Pd2B (I4/mcm) was studied in HSE06, where its density of states within about 0.4 eV of the Fermi energy equals 0.294 states/eV per atom and its highest Γ-point phonon frequency of the simulation cell equals 247.6 cm⁻¹.
the Mg-Zr-Ir-Cu compound MgZrIrCu (F-43m, cubic) was studied in HSE06, where its elastic modulus C44 equals 68.59 GPa, its ν_VRH equals 0.352, its vL (polycrystal) equals 4.672 km/s, its aggregate shear-wave velocity VS equals 2.234 km/s and its Debye temperature (elastic) equals 295.0 K.
Within WC, the Ir-Co-Al-Ga compound Ir2Co4AlGa5 (I4/mmm, tetragonal) is found to have a magnetic moment per atom of 0.08 μB/atom.
the sodium gallium arsenide NaGaAs (C2/m, monoclinic) (pressure: 1.5 GPa) was studied in HSE06 (remark: without LO-TO splitting), where its maximum zone-center phonon frequency (no LO-TO splitting) equals 274 cm⁻¹.
MoSnS2Se2 (Pm, monoclinic) was studied in BEEF-vdW, where its average volume per atom equals 25.4 A^3/atom.
Within MACE-MPA-0 (machine-learned potential), the sodium indium gallium chloride NaIn2GaCl4 (P2/m, monoclinic) is found to have a ΔHf of -1.12 eV atom⁻¹.
the potassium sodium gold antimonide KNa2Au3Sb2 (R-3m, rhombohedral) was studied in PBEsol, where its arithmetic mean of the Voigt and Reuss shear moduli equals 15.97 GPa, its aggregate Young's modulus Y (VRH) equals 40.73 GPa, its elastic modulus C11 equals 52.56 GPa, its elastic modulus C12 equals 24.15 GPa, its elastic modulus C13 equals 18.53 GPa and its elastic modulus C33 equals 45.96 GPa.
Within N12, the Cu-Ag-Zn compound CuAgZn2 (Fm-3m, cubic) is found to have an elastic modulus C44 of 58.64 GPa and a ν_VRH of 0.380.
Within r2SCAN, the tantalum platinum nitride Ta3PtN (Pmmm, orthorhombic) is found to have a density of states within about 0.2 eV of the Fermi energy of 0.622 states/eV per atom.
Cd4SSe2Te (P2/m) was studied in HSE06, where its ΔHf equals -0.53 eV atom⁻¹.
Within PET-OMat-S (machine-learned potential), InAl3Sb2P2 (P3m1) is found to have a frequency of the lowest Γ-point optical mode (negative values denote imaginary frequencies) of 37.15 cm⁻¹.
Within PBEsol+SOC, lithium arsenide (Pm-3n, cubic) (in the Li3P lattice) is found to have a calculated lowest direct bandgap of 0.739 eV.
the Ta-W-Ru-Rh compound TaWRu4Rh2 (P4/mmm, tetragonal) was studied in PBEsol, where its bulk resistivity at room temperature equals 12.4 micro-ohm cm.
Within MS-B86bl, the calcium silver phosphide CaAg4P2 (Cmmm, orthorhombic) ((001) biaxial strain, ε∥ = +1.6%, ε⊥ = 0) is found to have a density of states within about 0.2 eV of the Fermi energy of 0.261 states/eV per atom.
Within rMGGAC, CuAl2-type iron digermanide (pressure: 6 GPa) is found to have a density of states within about 0.2 eV of the Fermi energy of 0.365 states/eV per atom, a degree of spin polarisation around EF of -8.43 % and a largest on-site spin moment of 1.892 μ_B. As measured, FeGe2 (I4/mcm) at ambient pressure has an ordered moment of 1.2 μB (for Fe).
the strontium calcium manganese phosphide SrCaMn4P4 (Cmmm, orthorhombic) was studied in HSE06, where its magnetic moment per atom equals 1.93 μB/atom.
Au2Ga2Se3Te (R3m, rhombohedral) (in the Tl2Ga2Se3Te lattice) was studied in r2SCAN+D3(BJ), where its average nearest-neighbor distance ⟨dNN⟩ equals 2.486 Å and its average distance from the Au site to its 4 nearest neighbors equals 2.552 Å.
Within LDA, Cd3S2Se (P31m, trigonal) (remark: doubtful: it includes the strain energy of another functional's geometry) is found to have a ΔHf of -0.61 eV atom⁻¹.
Within PBEsol, the zinc tin sulfide Zn2SnS4 (I-42m, tetragonal) is found to have a directionally averaged hole effective mass (harmonic mean) of 0.511 m0, an arithmetic mean of the Voigt and Reuss shear moduli of 23.81 GPa, an aggregate Young's modulus Y (VRH) of 59.45 GPa, an elastic modulus C11 of 54.99 GPa, an elastic modulus C12 of 27.53 GPa and an elastic modulus C13 of 31.71 GPa.
Within HSE06, the Zr-Au-Zn compound Zr2AuZn (P4/mmm, tetragonal) (remark: without LO-TO splitting) is found to have a maximum zone-center phonon frequency (no LO-TO splitting) of 175 cm⁻¹.
Within GW (G0W0@r2SCAN), the yttrium scandium aluminum nitride Y2Sc2AlN5 (R-3m, rhombohedral) is found to have a calculated lowest direct bandgap of 2.055 eV.
the lithium cadmium gallium selenide LiCd2GaSe4 (I-4, tetragonal) was studied in PET-OMat-S (machine-learned potential), where its arithmetic mean of the Voigt and Reuss shear moduli equals 16.85 GPa, its aggregate Young's modulus Y (VRH) equals 44.26 GPa, its elastic modulus C11 equals 54.07 GPa, its elastic modulus C12 equals 33.82 GPa, its elastic modulus C13 equals 31.59 GPa and its elastic modulus C33 equals 53.79 GPa.
SrZrAs2O8 (C2/m) was studied in SevenNet-l3i5 (machine-learned potential), where its ΔHf equals -2.15 eV atom⁻¹.
Sc2PdAu3 (P4mm) was studied in OFR2, where its average volume per atom equals 17.6 A^3/atom.